First-principles data

r2SCANh predicts that Au₂GaAlS₄ (P2/m, #10) has a calculated minimum direct band gap of 2.23 eV, a calculated Eg^SOC of 1.43 eV, a volumetric mass density of 6.52 g/cm³ and a formation energy with respect to competing phases of 37 meV per atom.
HSE predicts that LaIr4Sn3Sb9 (R3) has a calculated minimum direct band gap of 0.79 eV.
HSE predicts that RbWSbO₆ (P4₁22, #91) has a calculated minimum direct band gap of 4.13 eV.
r²SCAN predicts that CsZr₄O₄(AsO₄)₃ (P4̄2m, #111) has a calculated minimum direct band gap of 5.07 eV.
HSE predicts that Cs₂ZnTe₂ (Ibam, #72) has a calculated minimum direct band gap of 3.10 eV.
HSE gives AgInGeTe₄ (I4̄, #82) a calculated minimum direct band gap of 1.61 eV and a calculated Eg^SOC of 1.31 eV.
HSE predicts that Sr₄Dy₂NiAl₂O₁₁ (C2/m, #12) (remark: 4f levels left out) has a calculated minimum direct band gap of 4.47 eV.
HSE gives Cd2InAsS2 (Cmc21) a calculated minimum direct band gap of 1.01 eV and a calculated Eg^SOC of 0.98 eV.
r2SCAN0 predicts that Lu₂ZrO₅ (Cmcm, #63) has a calculated minimum direct band gap of 6.94 eV, a volumetric mass density of 7.29 g/cm³ and a formation energy with respect to competing phases of 40 meV per atom.
HSE predicts that NaLiBrCl (R3m, #160) has a calculated minimum direct band gap of 5.83 eV.
r2SCAN+rVV10 predicts that Hf₂OS₃ (P2₁/m, #11) has a calculated minimum direct band gap of 1.83 eV.
r²SCAN predicts that HfTaCo₂SnBi (P4̄m2, #115) has a calculated minimum direct band gap of 1.25 eV.
HSE predicts that Cs₂TlCdGaSe₄ (P2₁2₁2₁, #19) has a calculated minimum direct band gap of 2.75 eV, a volumetric mass density of 4.99 g/cm³ and a formation energy with respect to competing phases of 11 meV per atom.
HSE gives Sr₄SnTe₅ (C2/m, #12) a calculated minimum direct band gap of 2.67 eV and a calculated Eg^SOC of 2.32 eV.
HSE predicts that actinium phosphide (P6₃/mmc, #194) has a calculated minimum direct band gap of 0.83 eV.
HSE predicts that Mg₇Mn₃V₃O₁₃ (R3, #146) has a calculated minimum direct band gap of 2.44 eV.
HSE gives WMoO₆ (P1̄, #2) a calculated minimum direct band gap of 2.85 eV and a calculated Eg^SOC of 2.84 eV.
r2SCAN+U gives FeV₂O₆ (C2/c, #15) a calculated minimum direct band gap of 1.30 eV.
r2SCAN+U gives vanadium difluoride (Pmn2₁, #31) a calculated minimum direct band gap of 2.68 eV.
HSE gives ZnBeTe₂ (P3m1, #156) a calculated minimum direct band gap of 2.61 eV.
HSE predicts that CsCuPSe₃ (P2₁/c, #14) has a calculated minimum direct band gap of 2.66 eV and a calculated Eg^SOC of 2.42 eV.
HSE gives CsInWO₄BrCl (C2/m, #12) a calculated minimum direct band gap of 4.86 eV, a calculated Eg^SOC of 4.73 eV, a volumetric mass density of 4.63 g/cm³ and a formation energy with respect to competing phases of 0 meV per atom.
Experimentally, B2O3 (amorphous) has a density of 1.81 g/cm³ (298 K). HSE gives diboron trioxide (Aea2, #41) a calculated minimum direct band gap of 10.47 eV, a volumetric mass density of 3.17 g/cm³ and a formation energy with respect to competing phases of 35 meV per atom.
HSE predicts that hafnium disulfate (P3̄m1, #164) has a calculated minimum direct band gap of 6.20 eV.
HSE predicts that Ga₃Al₆Sb₅As₄ (Imm2, #44) has a calculated minimum direct band gap of 1.08 eV.
In the lab, KF (rock salt, Fm-3m) shows a band gap of 10.8 eV (mostly low-temperature values). HSE gives potassium fluoride (P6₃/mmc, #194) a calculated minimum direct band gap of 7.85 eV.
In the lab, KSbS2 (C2/c) shows a band gap of 1.67 eV (polycrystal, 300 K, database entry flagged as not calculated). r2SCAN+rVV10 predicts that KSbS₂ (Cc, #9) has a calculated minimum direct band gap of 2.03 eV.
HSE predicts that double perovskite Sr₂ErNbO₆ (remark: 4f levels left out) has a calculated minimum direct band gap of 4.95 eV and a calculated Eg^SOC of 4.88 eV.
r2SCANh gives NiO2 (Fd-3m) a calculated minimum direct band gap of 2.61 eV, a volumetric mass density of 5.10 g/cm³ and a formation energy with respect to competing phases of 148 meV per atom.
HSE06+D3 predicts that BaMgHgSb₂ (Pnma, #62) has a calculated minimum direct band gap of 0.56 eV, a volumetric mass density of 6.76 g/cm³ and a formation energy with respect to competing phases of 38 meV per atom.
HSE predicts that Ba14CoHf12TaO42 (P3m1) has a calculated minimum direct band gap of 4.47 eV and a calculated Eg^SOC of 4.40 eV.
HSE gives KLaCu2B2Se6 (P-3) a calculated minimum direct band gap of 2.77 eV, a calculated Eg^SOC of 2.69 eV, a volumetric mass density of 3.91 g/cm³ and a formation energy with respect to competing phases of 71 meV per atom.